First-principles data

[DFT-r2SCAN] SrMnGe [P4/nmm, #129]: TN = 277 K, mean-field transition temperature TMF = 731 K, total magnon bandwidth W_mag = 84 meV, speed of the fastest magnons = 24 km s⁻¹, lowest magnon propagation speed = 13 km s⁻¹
[DFT-r2SCAN] Ti2RhAu [P4/mmm, #123]: TN = 170 K, ΘCW = 195 K, speed of the fastest magnons = 18 km s⁻¹
[DFT-r2SCAN] MnNi2Ge3 [Cmmm, #65]: TN = 732 K
[DFT-r2SCAN] Ti3PdAl2 [Cmmm]: TN = 142 K, mean-field transition temperature TMF = 301 K, ΘCW = 214 K
[DFT-r2SCAN] Ti3FeAl3Si2 [P-62m, #189]: TN = 101 K, ΘCW = 35 K, total magnon bandwidth W_mag = 104 meV
[DFT-r2SCAN] V2CSe2 [P-3m1] (remark: The state that began with all its spins parallel has lost its moments, and lies 0.8 meV per spin above this order in r2SCAN+rVV10, which is far less than parallel spins do in the model. So its spins don't follow the model, and none of these values can be relied on): TN = 36 K, mean-field transition temperature TMF = 54 K, ΘCW = -74 K, total magnon bandwidth W_mag = 274 meV, speed of the fastest magnons = 180 km s⁻¹, lowest magnon propagation speed = 37 km s⁻¹
[DFT-r2SCAN] KYCu2O4 [P4/mmm, #123]: TN = 214 K, lowest magnon propagation speed = 17 km s⁻¹
[DFT-r2SCAN] VMnAl [P4/nmm, #129] (remark: The state that began with all its spins parallel has lost its moments, and lies 29 meV per spin above this order in r2SCAN, which is far less than parallel spins do in the model. So its spins don't follow the model, and none of these values can be relied on): TN = 1570 K, mean-field transition temperature TMF = 2320 K, ΘCW = -2930 K, total magnon bandwidth W_mag = 758 meV, speed of the fastest magnons = 130 km s⁻¹, lowest magnon propagation speed = 89 km s⁻¹
[DFT-r2SCAN] HfFeAs [Pnma, #62]: TN = 456 K, lowest magnon propagation speed = 16 km s⁻¹
[DFT-r2SCAN] Nb6MoFe [I4/mmm, #139]: TN = 136 K, mean-field transition temperature TMF = 220 K, ΘCW = 163 K, speed of the fastest magnons = 16 km s⁻¹
[DFT-r2SCAN] ScCr2Ga4 [I4/mmm, #139] (remark: With all its spins parallel, the crystal lies 169 meV per spin above this order in r2SCAN, which is far less than in the model. So its spins don't follow the model, and none of these values can be relied on): TN = 989 K, lowest magnon propagation speed = 73 km s⁻¹
[DFT-r2SCAN] CaFe2Al9 [P6/mmm]: TN = 198 K, ΘCW = 96 K, speed of the fastest magnons = 87 km s⁻¹
[DFT-r2SCAN] LiBaMnO3 [Cmcm, #63]: TN = 45 K, mean-field transition temperature TMF = 157 K, ΘCW = -159 K
[DFT-r2SCAN] tetragonal Ruddlesden–Popper Ca3Mn2O7: TN = 110 K, mean-field transition temperature TMF = 246 K, ΘCW = -365 K, total magnon bandwidth W_mag = 41 meV, speed of the fastest magnons = 15 km s⁻¹; vs measured: Ca3Mn2O7 (Ruddlesden-Popper, Cmc21): Néel temperature 115 K (approximate, onset of magnetic reflections, neutron diffraction)
[DFT-r2SCAN] Na3Mn2InS6 [P-1]: TN = 40 K, mean-field transition temperature TMF = 106 K, total magnon bandwidth W_mag = 13 meV, speed of the fastest magnons = 5.8 km s⁻¹, lowest magnon propagation speed = 1.1 km s⁻¹
[DFT-r2SCAN] MgVPt6 [P4/mmm]: TN = 150 K, ΘCW = 206 K, speed of the fastest magnons = 24 km s⁻¹, lowest magnon propagation speed = 12 km s⁻¹
[r²SCAN+U] EuCr2As2 [I4/mmm, #139]: TN = 885 K, mean-field transition temperature TMF = 1330 K, ΘCW = 75 K, total magnon bandwidth W_mag = 397 meV; vs measured: Néel temperature 680 K (for Cr, give or take 40, of the Cr moments, by neutron diffraction), Curie-Weiss temperature 19 K (for Eu, in the basal plane, from the magnetic susceptibility, on a single crystal)
[DFT-r2SCAN] MnMoSe4 [Cm]: TN = 381 K
[DFT-r2SCAN] VIrP [Pnma, #62]: TN = 582 K, speed of the fastest magnons = 75 km s⁻¹, lowest magnon propagation speed = 62 km s⁻¹
[DFT-r2SCAN] YbMn4Al8 [I4/mmm, #139] (remark: With all its spins parallel, the crystal lies 24 meV per spin above this order in r2SCAN, which is far less than in the model. So its spins don't follow the model, and none of these values can be relied on): TN = 461 K, mean-field transition temperature TMF = 776 K, ΘCW = -731 K, total magnon bandwidth W_mag = 269 meV, speed of the fastest magnons = 96 km s⁻¹, lowest magnon propagation speed = 35 km s⁻¹
[DFT-r2SCAN] Ba2Cr2OSe2F2 [I4/mmm, #139]: TN = 247 K, mean-field transition temperature TMF = 567 K
[DFT-r2SCAN] Rh2O3(II)-type Fe2O3 [Pbcn, #60]: TN = 701 K, mean-field transition temperature TMF = 908 K, ΘCW = -1260 K, total magnon bandwidth W_mag = 119 meV, speed of the fastest magnons = 40 km s⁻¹, lowest magnon propagation speed = 30 km s⁻¹; vs measured: Fe2O3 (hematite (α), R-3c): Néel temperature 955 K (weakly ferromagnetic or antiferromagnetic); Fe2O3 (α (haematite), R-3c): Curie-Weiss temperature -3000 K (very approximate, Curie-Weiss law poorly obeyed)
[DFT-r2SCAN] SrCoZn3 [Pm-3m] (remark: The state that began with all its spins parallel has lost its moments, and lies 37 meV per spin above this order in r2SCAN, which is far less than parallel spins do in the model. So its spins don't follow the model, and none of these values can be relied on): TN = 136 K, mean-field transition temperature TMF = 345 K, total magnon bandwidth W_mag = 183 meV
[DFT-r2SCAN] ZrCrSi [Pnma, #62]: TN = 1000 K, lowest magnon propagation speed = 87 km s⁻¹
[DFT-r2SCAN] CsTc2F11 [Ibam, #72]: TN = 5.3 K
[DFT-r2SCAN] LuCr4Al8 [I4/mmm, #139]: TN = 1660 K, speed of the fastest magnons = 130 km s⁻¹, lowest magnon propagation speed = 110 km s⁻¹
[DFT-r2SCAN] BaFeAl3 [Pm-3m, #221] (remark: The state that began with all its spins parallel has moments of quite other sizes, and lies 43 meV per spin above this order in r2SCAN, which is far less than in the model. So its spins don't follow the model, and none of these values can be relied on): TN = 388 K, ΘCW = -215 K, total magnon bandwidth W_mag = 249 meV, speed of the fastest magnons = 66 km s⁻¹
[DFT-r2SCAN] BaMnS3 [C2/c, #15]: TN = 73 K, mean-field transition temperature TMF = 193 K, ΘCW = -188 K, total magnon bandwidth W_mag = 37 meV, speed of the fastest magnons = 15 km s⁻¹
[DFT-r2SCAN] CsMnSb [P4/nmm, #129]: TN = 242 K, speed of the fastest magnons = 23 km s⁻¹
[DFT-r2SCAN] Sc3S [Cmcm, #63]: TN = 46 K, ΘCW = 42 K, speed of the fastest magnons = 14 km s⁻¹
[DFT-r2SCAN] BaCr2P2 [I4/mmm] (remark: With all its spins parallel, the crystal lies 129 meV per spin above this order in r2SCAN, which is far more than in the model. So its spins don't follow the model, and none of these values can be relied on): TN = 548 K, mean-field transition temperature TMF = 958 K, ΘCW = 776 K, total magnon bandwidth W_mag = 458 meV, speed of the fastest magnons = 19 km s⁻¹
[DFT-r2SCAN] La2CoPt [Amm2, #38]: TN = 296 K, ΘCW = 115 K, total magnon bandwidth W_mag = 237 meV, speed of the fastest magnons = 77 km s⁻¹, lowest magnon propagation speed = 24 km s⁻¹